Calculated properties

tetragonal magnesium monosulfide in #136, external pressure of 4 GPa by mBEEF -> volume per atom 22.0 Å^3/atom [experiment: MgS (Fm-3m) at ambient pressure: volume 17.61 Å³/atom (diffraction)]
tetragonal Au2AgIn2Sn in #115, ε_biax = -0.75% in the (001) plane by HSE12s -> volume per atom 23.3 Å^3/atom
trigonal ordered LiSe0.75S0.25 in #156 by DFT-r2SCAN -> volume per atom 18.7 Å^3/atom
tetragonal ordered SrS0.2Se0.8 in #139, external pressure of 1 GPa by MACE-MPA-0 (machine-learned potential) -> volume per atom 29.9 Å^3/atom
CaPt2Ge2 in I4/mmm by DFT-PBEsol -> volume per atom 18.7 Å^3/atom
SrTiNiAs2 in I-4m2 by DFT-HSE06 -> volume per atom 20.2 Å^3/atom
tetragonal Zr4CoNi in #97 by DFT-HSE06 -> volume per atom 18.2 Å^3/atom
monoclinic InGaAl2SbAs3 in #8 by DFT-r2SCAN -> volume per atom 25.7 Å^3/atom
tetragonal HfCuSi2 in #129, ε_biax = -2.4% in the (001) plane by PET-OMat-S (machine-learned potential) -> volume per atom 14.9 Å^3/atom
monoclinic AgSb in #11 by MS-PBEl -> volume per atom 21.9 Å^3/atom
orthorhombic MnFe2Al3 in #65 by DFT-PBEsol -> volume per atom 12.4 Å^3/atom
tetragonal KNaMg2Bi2 in #99 by PET-OMat-S (machine-learned potential) -> volume per atom 32.6 Å^3/atom
Mn2FeGa in F-43m, -2% biaxial strain in the (001) plane by DFT-PBEsol (remark: doubtful) -> volume per atom 11.3 Å^3/atom
gamma-P3N5 in Imm2, at 8 GPa by DFT-PBEsol -> volume per atom 8.8 Å^3/atom [experiment: P3N5 (Imm2) at ambient pressure: volume 9.25 Å³/atom (diffraction)]
trigonal Sb4Se4BrCl3 in #156, uniaxially strained by -3.6% along [1-100] by MACE-MPA-0+D3(BJ) (machine-learned potential) -> volume per atom 29.5 Å^3/atom
tetragonal LiMgLaPd2 in #119, uniaxially strained by -0.8% along [100] by OFR2 -> volume per atom 19.9 Å^3/atom
La2Rh3Zn in R-3m by r2SCAN+SOC -> volume per atom 18.9 Å^3/atom
monoclinic ordered Sn0.375Ge0.625 in #8 by DFT-r2SCAN -> volume per atom 27.3 Å^3/atom
cubic ZrAu2Al in #225 by DFT-r2SCAN -> volume per atom 18.1 Å^3/atom
cubic KTlGeCl6 in #216 by PET-OMat-S (machine-learned potential) -> volume per atom 28.2 Å^3/atom
tetragonal FrLiHgS2 in #119 by TPSS -> volume per atom 26.8 Å^3/atom
monoclinic Mg2La2Ag2Si3Ge in #5 by PET-MAD-S 1.6 (machine-learned potential) -> volume per atom 20.7 Å^3/atom
orthorhombic Cd3Pd3Zn2 in #71 by DFT-PBEsol -> volume per atom 15.9 Å^3/atom
trigonal NaSrIrH6 in #156 by TM -> volume per atom 11.0 Å^3/atom